| formula | symmetry | case | functional | result | experiment |
|---|---|---|---|---|---|
| C6H6N4O2 | P-1 | (100) biaxial strain, ε = +2% | HSE06+D3(BJ) | computed smallest direct gap 3.983 eV | - |
| ordered In0.125Ga0.875Se0.875S0.125 | P3m1 | - | HSE06@PBE | computed smallest direct gap 1.612 eV | - |
| Cd5S4Se | I4/m | - | MGGAC | computed smallest direct gap 1.587 eV | - |
| GeIBr2 | C2/m | at 1 GPa | HSE06+D3 | computed smallest direct gap 3.342 eV; hole mass (harmonic mean over directions) 1.916 m_e | - |
| barium niobium oxide Ba4Nb2O9 | P63/m | - | LC-ωPBE | computed smallest direct gap 10.73 eV | - |
| AsCdPSi | I212121 | - | revM06 | computed smallest direct gap 3.065 eV | - |
| Al7AsSb6 | I-4m2 | - | HSE | computed smallest direct gap 1.554 eV | - |
| ordered Al0.625Ga0.375N | C222 | - | HSE | computed smallest direct gap 3.724 eV; median energy of the optical transitions 10.25 eV | - |
| In6Al3GaP10 | Pm | -4.5% biaxial strain in the (100) plane, other dimensions held | GGA-PBEsol | computed smallest direct gap 1.006 eV | - |
| AgS2Sb | Pnma | (010) biaxial strain, ε = +1% | mBJ | computed smallest direct gap 1.754 eV | unstrained AgS2Sb (miargyrite, monoclinic, Cc): band gap = 1.72 eV (powder, diffuse reflectance spectroscopy) |
| potassium iridium selenide KIrSe2 | R-3m | - | GGA-PBEsol | computed smallest direct gap 1.057 eV | - |
| magnesium cadmium zinc oxide Mg2CdZn4O7 | R3m | - | r²SCAN | computed smallest direct gap 0.934 eV | - |